Simulation summary

MgGaF5 [C2/c], -2.4% biaxial strain in the (100) plane | DFT (PBEsol) | mean atomic volume 11 Å³/atom
KAlO2 [Pbca], -0.8% biaxial strain in the (001) plane | MACE-MPA-0+D3(BJ) (machine-learned potential) | mean atomic volume 14 Å³/atom [lab value: unstrained KAlO2 (Pbca): volume = 14.35 Å³/atom (300 K, diffraction)]
Se7Sn2Ta2Te [No. 6] | r2SCAN+D3(BJ) | mean atomic volume 25 Å³/atom
Cr7Mo4NbTa2V2 [No. 121] | r2SCAN meta-GGA | mean atomic volume 14 Å³/atom
Hf3N6VZr2 [No. 156] | r2SCAN+D3(BJ) | mean atomic volume 11 Å³/atom
C10H8I2N2Pt [No. 15], external pressure of 4 GPa | rVV10 | mean atomic volume 11 Å³/atom [lab value: C10H8I2N2Pt (C2/c) at ambient pressure: volume = 13.24 Å³/atom (295 K, diffraction)]
CuNd2O4 [No. 139] | DFT (PBEsol) | mean atomic volume 13 Å³/atom [lab value: volume = 13.57 Å³/atom (293 K, diffraction)]
BeCdHgSe3 [No. 156], (0001) plane strained biaxially by +0.5% | HSE06 hybrid DFT | mean atomic volume 25 Å³/atom
Nb2O6Pb [No. 15] | DFT (PBEsol) | mean atomic volume 13 Å³/atom [lab value: Nb2O6Pb (R3m): volume = 13.62 Å³/atom (diffraction)]
Al2LaO6Sc [No. 123], external pressure of 9 GPa | CHGNet 0.3.0 (machine-learned potential) | mean atomic volume 10 Å³/atom
C3Nb2Zr2 [No. 12] | r2SCAN+rVV10 | mean atomic volume 14 Å³/atom
AuCu3Sn6 [No. 166] | HSEsol | mean atomic volume 21 Å³/atom
ordered Cs0.75Na0.25Se [No. 71] | PBEsol+D3(BJ) | mean atomic volume 36 Å³/atom
CoMnV6 [No. 65], (010) plane strained biaxially by +0.75% | r2SCAN+rVV10 | mean atomic volume 12 Å³/atom
Ba2MgS2Br2 [I4/mmm] | WC | mean atomic volume 29 Å³/atom
Al4Ni2TaTi [No. 25] | r2SCAN meta-GGA | mean atomic volume 14 Å³/atom